Relaxed structures from a DFT study of interstitial W in BAs (F-43m); neutral

They can include metastable forms, forms that only their symmetry keeps from distorting, and reference structures, such as a clean host or a free molecule. Many lattices were held, and may come from another functional.

A supercell with the defect (32 As, 32 B and 1 W atoms), relaxed in r2SCAN:
65
Lattice="0 9.573 0 -9.573 0 0 0 0 9.573" pbc="T T T"
B -7.137 2.437 0.042
B -2.431 2.419 0.024
B -0.027 4.822 0.024
B -7.155 7.143 0.024
B -4.751 9.546 0.024
B -0.045 9.528 0.043
As -3.591 1.196 1.215
As -5.969 3.604 1.209
As -1.201 3.593 1.198
As -8.377 5.982 1.215
As -3.591 5.982 1.193
As -5.98 8.372 1.198
As -1.213 8.361 1.209
As -8.377 1.196 1.362
B -2.398 0.004 2.395
B -4.783 2.387 2.395
B -0.027 2.419 2.427
B -7.186 4.79 2.395
B -2.395 4.786 2.392
B -9.569 7.175 2.395
B -4.787 7.178 2.392
B -7.155 9.546 2.427
As -5.963 1.196 3.588
As -1.219 1.196 3.588
As -8.378 3.61 3.588
As -3.591 3.588 3.588
As -5.985 5.982 3.587
As -1.197 5.982 3.587
As -8.377 8.355 3.588
As -3.591 8.377 3.588
B -7.155 2.419 4.748
B -0.027 9.546 4.748
B -4.783 0.004 4.78
B -2.398 2.388 4.78
B -9.569 4.79 4.78
B -4.787 4.786 4.783
B -7.186 7.175 4.78
B -2.395 7.179 4.784
As -8.378 1.196 5.814
As -3.591 1.196 5.96
As -5.981 3.593 5.977
As -1.213 3.604 5.966
As -8.377 5.982 5.96
As -3.591 5.982 5.982
As -5.969 8.361 5.966
As -1.201 8.372 5.977
B -0.046 2.436 7.133
B -7.136 9.528 7.134
B -4.751 2.419 7.151
B -7.155 4.822 7.151
B -2.399 4.79 7.182
B -0.027 7.143 7.151
B -4.783 7.175 7.182
B -2.431 9.546 7.151
W -8.377 1.196 8.374
As -5.817 1.196 8.374
As -1.365 1.196 8.374
As -3.591 3.61 8.374
As -8.377 3.756 8.374
As -5.963 5.982 8.374
As -1.219 5.982 8.374
As -8.377 8.208 8.374
As -3.591 8.355 8.374
B -4.783 4.79 9.566
B -2.398 7.175 9.566

A supercell with the defect (108 As, 108 B and 1 W atoms), relaxed in r2SCAN:
217
Lattice="0 14.3596 0 -14.3596 0 0 0 0 14.3596" pbc="T T T"
B -4.788 0 0
B -11.921 2.439 0.049
B -7.178 2.393 0
B -2.438 2.425 0.03
B -4.798 4.799 0.002
B -0.033 4.831 0.033
B -11.966 7.182 0
B -7.176 7.183 -0.001
B -2.405 7.192 0.002
B -9.561 9.561 0.002
B -4.789 9.571 -0.001
B 0 9.572 0
B -11.934 11.922 0.03
B -7.167 11.955 0.002
B -9.528 14.327 0.033
B -0.042 14.318 0.042
As -8.358 1.191 1.214
As -3.608 1.201 1.213
As -10.751 3.608 1.214
As -5.987 3.593 1.2
As -1.205 3.597 1.204
As -13.168 6.002 1.214
As -8.371 5.988 1.197
As -3.594 5.988 1.199
As -10.767 8.373 1.2
As -5.983 8.377 1.198
As -1.2 8.38 1.2
As -13.158 10.752 1.213
As -8.372 10.765 1.199
As -3.594 10.766 1.197
As -1.213 13.147 1.213
As -10.763 13.155 1.204
As -5.98 13.16 1.2
As -13.161 1.199 1.372
B -2.402 0.007 2.402
B -9.563 2.388 2.402
B -4.798 2.396 2.404
B -0.03 2.425 2.438
B -11.972 4.797 2.402
B -7.18 4.788 2.394
B -2.398 4.792 2.398
B -9.571 7.179 2.394
B -4.788 7.182 2.395
B -0.002 7.192 2.405
B -11.963 9.561 2.404
B -7.178 9.572 2.395
B -2.394 9.575 2.394
B -14.352 11.957 2.402
B -9.568 11.962 2.398
B -4.785 11.966 2.394
B -11.934 14.329 2.438
B -7.167 14.357 2.405
As -10.752 1.192 3.609
As -5.983 1.196 3.599
As -1.213 1.201 3.608
As -13.168 3.607 3.609
As -8.372 3.59 3.595
As -3.595 3.592 3.595
As -10.769 5.987 3.595
As -5.984 5.984 3.591
As -1.199 5.988 3.594
As -13.163 8.376 3.599
As -8.375 8.376 3.591
As -3.591 8.377 3.591
As -10.768 10.765 3.595
As -5.982 10.769 3.591
As -1.197 10.766 3.594
As -13.158 13.146 3.608
As -8.372 13.16 3.594
As -3.594 13.163 3.594
B -4.789 0.001 4.789
B 0 0 4.788
B -11.966 2.394 4.788
B -7.177 2.394 4.789
B -2.404 2.396 4.798
B -9.572 4.788 4.786
B -4.788 4.789 4.788
B -0.002 4.799 4.798
B -11.966 7.183 4.789
B -7.179 7.18 4.786
B -2.395 7.182 4.788
B -9.57 9.572 4.788
B -4.786 9.573 4.786
B 0.001 9.571 4.789
B -11.963 11.955 4.798
B -7.178 11.965 4.788
B -2.394 11.966 4.785
B -9.561 14.358 4.798
As -13.163 1.196 5.983
As -8.367 1.196 5.983
As -3.599 1.196 5.983
As -10.767 3.592 5.98
As -5.984 3.591 5.983
As -1.2 3.593 5.987
As -13.163 5.992 5.983
As -8.375 5.984 5.983
As -3.591 5.984 5.984
As -10.768 8.376 5.983
As -5.983 8.376 5.983
As -1.198 8.377 5.983
As -13.163 10.76 5.983
As -8.375 10.768 5.984
As -3.591 10.769 5.982
As -10.767 13.16 5.987
As -5.983 13.161 5.983
As -1.2 13.16 5.98
B -11.966 0 7.178
B -7.176 0 7.176
B -9.562 2.396 7.168
B -4.789 2.394 7.176
B 0 2.393 7.178
B -11.964 4.798 7.168
B -7.178 4.789 7.178
B -2.394 4.788 7.18
B -9.57 7.181 7.178
B -4.787 7.18 7.179
B 0.001 7.183 7.176
B -11.966 9.57 7.176
B -7.179 9.573 7.179
B -2.395 9.572 7.177
B -9.571 11.965 7.18
B -4.788 11.965 7.177
B -0.002 11.955 7.167
B -2.405 14.357 7.167
As -10.754 1.201 8.359
As -5.984 1.196 8.367
As -1.214 1.191 8.358
As -13.159 3.606 8.359
As -8.373 3.591 8.373
As -3.595 3.59 8.372
As -10.768 5.987 8.373
As -5.983 5.984 8.375
As -1.197 5.988 8.371
As -13.163 8.376 8.367
As -8.375 8.377 8.375
As -3.591 8.376 8.375
As -10.769 10.765 8.372
As -5.984 10.768 8.375
As -1.199 10.765 8.372
As -13.168 13.145 8.358
As -8.371 13.162 8.371
As -3.594 13.16 8.372
B -11.937 2.422 9.53
B -0.033 14.327 9.528
B -9.563 0.006 9.563
B -7.168 2.396 9.562
B -2.403 2.388 9.563
B -14.354 4.797 9.563
B -9.569 4.79 9.569
B -4.786 4.788 9.572
B -11.964 7.191 9.562
B -7.178 7.181 9.57
B -2.394 7.179 9.571
B -9.572 9.574 9.572
B -4.788 9.572 9.57
B -0.002 9.561 9.561
B -11.972 11.957 9.563
B -7.18 11.965 9.571
B -2.398 11.962 9.568
B -4.798 14.358 9.561
As -13.169 1.191 10.597
As -8.359 1.201 10.754
As -3.609 1.192 10.752
As -10.765 3.594 10.765
As -5.98 3.592 10.767
As -1.214 3.608 10.751
As -13.159 6 10.754
As -8.373 5.987 10.768
As -3.595 5.987 10.769
As -10.767 8.379 10.767
As -5.984 8.376 10.768
As -1.2 8.373 10.767
As -13.168 10.751 10.752
As -8.372 10.765 10.769
As -3.595 10.765 10.768
As -10.751 13.145 10.751
As -5.987 13.16 10.767
As -1.205 13.155 10.763
B -9.53 2.422 11.937
B -0.049 2.439 11.921
B -11.937 4.829 11.937
B -0.03 11.922 11.934
B -11.921 14.311 11.921
B -2.438 14.329 11.934
B -7.178 0 11.966
B -4.788 2.394 11.966
B -7.168 4.798 11.964
B -2.403 4.797 11.972
B -9.562 7.191 11.964
B -4.789 7.183 11.966
B 0 7.182 11.966
B -11.966 9.571 11.966
B -7.177 9.57 11.966
B -2.404 9.562 11.963
B -9.563 11.957 11.972
B -4.798 11.955 11.963
W -13.167 1.193 13.167
As -10.597 1.191 13.169
As -5.983 1.196 13.163
As -1.372 1.199 13.161
As -8.359 3.606 13.159
As -3.609 3.608 13.168
As -13.169 3.763 13.168
As -10.754 6 13.159
As -5.984 5.992 13.163
As -1.215 6.002 13.168
As -13.163 8.376 13.163
As -8.367 8.376 13.163
As -3.599 8.376 13.163
As -10.752 10.751 13.168
As -5.983 10.76 13.163
As -1.213 10.752 13.158
As -13.161 12.987 13.161
As -8.358 13.145 13.168
As -3.608 13.146 13.158
B -9.563 4.797 14.354
B -2.402 11.957 14.352

A supercell with the defect (32 As, 32 B and 1 W atoms), relaxed in HSE06 with r2SCAN's correction to the forces for the k-mesh:
65
Lattice="0 9.5368 0 -9.5368 0 0 0 0 9.5368" pbc="T T T"
B -7.107 2.43 0.042
B -2.419 2.411 0.025
B -0.026 4.805 0.025
B -7.125 7.117 0.025
B -4.731 9.511 0.025
B -0.043 9.494 0.044
As -3.577 1.191 1.213
As -5.945 3.591 1.209
As -1.196 3.578 1.195
As -8.345 5.959 1.213
As -3.578 5.959 1.192
As -5.959 8.341 1.196
As -1.21 8.327 1.21
As -8.345 1.192 1.357
B -2.388 0.006 2.387
B -4.763 2.38 2.388
B -0.025 2.411 2.419
B -7.157 4.773 2.388
B -2.384 4.77 2.383
B -9.531 7.149 2.387
B -4.767 7.153 2.383
B -7.125 9.512 2.419
As -5.941 1.191 3.577
As -1.214 1.191 3.577
As -8.346 3.596 3.577
As -3.578 3.574 3.577
As -5.963 5.959 3.577
As -1.192 5.959 3.577
As -8.345 8.323 3.577
As -3.578 8.345 3.577
B -7.126 2.411 4.732
B -0.026 9.511 4.731
B -4.763 0.006 4.763
B -2.388 2.38 4.763
B -9.531 4.774 4.763
B -4.767 4.769 4.767
B -7.157 7.149 4.763
B -2.384 7.153 4.767
As -8.346 1.191 5.797
As -3.578 1.191 5.941
As -1.209 3.592 5.945
As -8.346 5.959 5.941
As -5.945 8.328 5.945
As -5.959 3.578 5.959
As -3.578 5.959 5.962
As -1.196 8.341 5.959
B -4.732 2.411 7.126
B -0.043 2.429 7.106
B -7.126 4.805 7.126
B -0.025 7.117 7.125
B -7.107 9.494 7.107
B -2.419 9.512 7.125
B -2.388 4.774 7.156
B -4.763 7.149 7.156
W -8.345 1.192 8.345
As -5.798 1.19 8.346
As -1.357 1.192 8.344
As -3.578 3.596 8.345
As -8.346 3.739 8.346
As -5.941 5.959 8.345
As -1.214 5.959 8.345
As -8.345 8.179 8.345
As -3.577 8.323 8.345
B -4.763 4.773 9.531
B -2.388 7.149 9.531

A supercell with the defect (32 As, 32 B and 1 W atoms), relaxed in PBEsol with r2SCAN's correction to the forces for the k-mesh:
65
Lattice="0 9.5552 0 -9.5552 0 0 0 0 9.5552" pbc="T T T"
B -7.12 2.435 0.049
B -2.424 2.418 0.026
B -0.028 4.814 0.028
B -7.137 7.131 0.027
B -4.741 9.527 0.028
B -0.042 9.513 0.042
As -3.584 1.193 1.216
As -5.955 3.6 1.21
As -1.2 3.586 1.2
As -8.362 5.971 1.216
As -3.583 5.972 1.194
As -1.211 8.345 1.211
As -5.969 8.355 1.2
As -8.358 1.198 1.364
B -2.392 0.006 2.391
B -4.772 2.386 2.392
B -0.027 2.418 2.424
B -7.169 4.783 2.392
B -2.389 4.78 2.388
B -9.549 7.164 2.391
B -4.776 7.166 2.388
B -7.137 9.528 2.424
As -5.952 1.194 3.584
As -1.217 1.193 3.584
As -8.362 3.603 3.584
As -3.585 3.582 3.584
As -5.973 5.97 3.584
As -1.194 5.972 3.583
As -8.362 8.339 3.584
As -3.583 8.361 3.583
B -7.14 2.415 4.742
B -0.028 9.527 4.741
B -4.771 0.007 4.771
B -2.392 2.386 4.772
B -9.549 4.784 4.771
B -4.777 4.778 4.777
B -7.169 7.163 4.772
B -2.389 7.166 4.775
As -8.365 1.191 5.807
As -3.584 1.194 5.952
As -5.971 3.584 5.971
As -1.21 3.6 5.955
As -8.362 5.971 5.952
As -3.585 5.971 5.973
As -5.955 8.345 5.955
As -1.2 8.355 5.969
B -4.742 2.415 7.14
B -0.049 2.435 7.119
B -7.14 4.813 7.14
B -0.027 7.131 7.137
B -7.12 9.506 7.12
B -2.424 9.528 7.137
B -2.392 4.783 7.169
B -4.772 7.163 7.169
W -8.362 1.193 8.362
As -5.807 1.19 8.364
As -1.364 1.197 8.358
As -3.584 3.603 8.361
As -8.365 3.748 8.365
As -5.952 5.971 8.361
As -1.217 5.971 8.362
As -8.358 8.191 8.358
As -3.584 8.339 8.362
B -4.771 4.784 9.548
B -2.392 7.164 9.549
